DFT results

When Hf₂Zr₄Ga₃N₃ (hafnium zirconium gallium nitride) (P1) is calculated with GAM, the volume is 16.1 Å³/atom.
When ordered Cs₀.₅Rb₀.₂₅K₀.₂₅H (Cmmm) is calculated with OFR2, the volume is 27.8 Å³/atom.
We ran PET-OMat-S (machine-learned potential) on intermetallic Ti₂Co₃Al (P4/mmm) and found that its volume is 12.8 Å³/atom.
When ScIrCoIn (I-4m2) is calculated with PET-OMat-S (machine-learned potential), the volume is 16.1 Å³/atom.
When MnB (Pnma) is measured, the volume is 8.58 Å³/atom (diffraction). We ran PET-OMat-S (machine-learned potential) on FeB-type MnB and found that its volume is 8.4 Å³/atom.
We ran BLYP on Mg5S2Te3 (I-4m2) and found that its volume is 30.4 Å³/atom.
When ZnCd3Te4 (Pmm2) is calculated with PET-MAD-S 1.6 (machine-learned potential), the volume is 33.4 Å³/atom.
We ran PBEsol on Ag2AuAsSe4 (I-4) and found that its volume is 25.2 Å³/atom.
We ran PET-OMat-S (machine-learned potential) on ordered BeGeP₀.₅As₁.₅ (C2) and found that its volume is 19.6 Å³/atom.
When Mg₄CsP₂As (P4/mmm) is calculated with SevenNet-0+D3(BJ) (machine-learned potential), the volume is 24.9 Å³/atom.
When stannite Cu2ZnGeS4 (I-42m) (+1.6% uniaxial strain along [001]) is calculated with r2SCAN, the volume is 18.6 Å³/atom.
When intermetallic LaYCu₂ (Fm3̄m) is calculated with r²SCAN+SOC, the volume is 22.6 Å³/atom.
When B₂AsN (P4̄m2) ((001) in-plane biaxial strain of +1.5%) is calculated with HSE06, the volume is 9.6 Å³/atom.
We ran HISS on intermetallic MgLaYAl (F4̄3m) and found that its volume is 27.1 Å³/atom.
We ran PET-MAD-S 1.6 (machine-learned potential) on GaIn₂AsSb₂ (Imm2) and found that its volume is 30.6 Å³/atom.
We ran PET-OMAD-S (machine-learned potential) on intermetallic Pt₄Pd₅Au₃ (Cm) and found that its volume is 15.2 Å³/atom.